MS-PBEl gives IrCo2GeSi2 (space group P4mm) a cell volume per atom of 12 Å^3/atom.

r2SCAN meta-GGA gives TiRh2NiB (space group P4/mmm) a (ρλ)_avg over directions of 14.19 10⁻¹⁶ Ω m², an ab-plane ρ × λ of 14.70 10⁻¹⁶ Ω m² and a ρ_0 × λ (∥ c) of 13.28 10⁻¹⁶ Ω m².

HSE06 hybrid DFT gives WCuPtNi (space group I-4m2) a DOS within ~0.2 eV of E_F of 0.516 states/eV per atom and a Fermi velocity averaged over the Fermi surface of 3.884 10⁵ m/s.

r²SCAN+SOC gives ZrAuIn (space group P6₃mc) a DOS within ~0.2 eV of E_F of 0.268 states/eV per atom.

MS2 gives calcium dihydride (space group Fm-3m) a cell volume per atom of 13 Å^3/atom. When CaH2 (Pnma) is measured, the volume is 12.23 Å³/atom (293 K, diffraction).

rVV10 predicts that Ta₂VCo₂Cu (space group C2/m) has a DOS within ~0.2 eV of E_F of 1.139 states/eV per atom.

MACE-MPA-0 (machine-learned potential) predicts that Li2GaAlO4 (space group I-4) has a softest optical mode frequency at q = 0 (negative if unstable) of 243.7 cm⁻¹.

DFT (PBEsol) predicts that zinc fluorotitanate (space group Fm-3m) (remark: doubtful) has a hole effective mass (harmonic mean over directions) of 1.188 m₀.

PET-OMat-S (machine-learned potential) gives GaAl4N5 (space group Immm) a G_Hill of 178.9 GPa, a Hill Young's modulus E_H of 435.9 GPa, a ν_H of 0.218, a v_L (polycrystal) of 10.24 km/s, a v_t (polycrystal) of 6.144 km/s and a Debye characteristic temperature from elastic data of 984.6 K.

DFT (PBEsol) gives Na8SeS3 (space group Pm-3m) a ΔE_f of -1.1 eV atom⁻¹.

LAK predicts that Y₂ScAl₆ (space group P6/mmm) (with the lattice vectors of Y₂ScGa₆) (remark: doubtful) has a DOS within ~0.2 eV of E_F of 0.503 states/eV per atom.

DFT (PBEsol) predicts that Zn₂TeSe (space group Cm) ((001) in-plane biaxial strain of +2.4%, no out-of-plane cell relaxation) (remark: doubtful) has a static k value of 10.

DFT (PBEsol) predicts that γ-Si3N4 (space group Fd-3m) (+4.5% uniaxial strain along [111]) (remark: without LO-TO splitting) has a top zone-centre optical mode of 914 cm⁻¹. Experimentally, unstrained Si3N4 (P63/m) has a highest zone-centre phonon of 1047 cm⁻¹ (Raman).

HSE06 hybrid DFT predicts that ZrTi₂N (space group C2/m) has a cell volume per atom of 15 Å^3/atom.

DFT (PBEsol) predicts that BaCaN₁₂ (space group Pm) has an electron effective mass m* of 2.12 m₀.

r2SCAN meta-GGA gives NiCu₂In (space group P4/mmm) (with the lattice vectors of NiCu₂Al) an average nearest-neighbor distance of 2.503 Å and a mean bond length between the In site and its 12 nearest neighbours of 2.544 Å.

MS2 predicts that GaAlAsSb (space group P3m1) has a ΔE_f of -0.3 eV atom⁻¹.

rev-vdW-DF2 gives LiSn (space group P2/m) a theoretical energy band gap of 0.0 eV. Experiment gives it a band gap of 0 eV (metallic, no gap).

DFT (PBEsol) predicts that GaAlTe₃ (space group Cc) (remark: doubtful) has a static k value of 13.

PET-OMat-S (machine-learned potential) predicts that TlInSeBr6 (space group I-4) has an ω_max(Γ) of the simulation cell of 202.2 cm⁻¹.

PET-MAD-S 1.6 (machine-learned potential) gives MgCd₂HgSe₄ (space group I-42m) ((001) in-plane biaxial strain of -2.4%) a softest optical mode frequency at q = 0 (negative if unstable) of 32.87 cm⁻¹.

MACE-MPA-0 (machine-learned potential) gives CdHg₄Se₂Te₃ (space group R3m) a ΔE_f of -0.3 eV atom⁻¹.

optB88-vdW gives CGe₂Si₅ (space group Pmm2) a DOS within ~0.2 eV of E_F of 0.045 states/eV per atom.

DFT (PBEsol) predicts that BaSr2Mg (space group P4/mmm) has a (ρλ)_avg over directions of 22.74 10⁻¹⁶ Ω m², an ab-plane ρ × λ of 20.93 10⁻¹⁶ Ω m², a ρ_0 × λ (∥ c) of 27.49 10⁻¹⁶ Ω m², a ν_H of 0.246, a v_L (polycrystal) of 2.828 km/s and a v_t (polycrystal) of 1.642 km/s.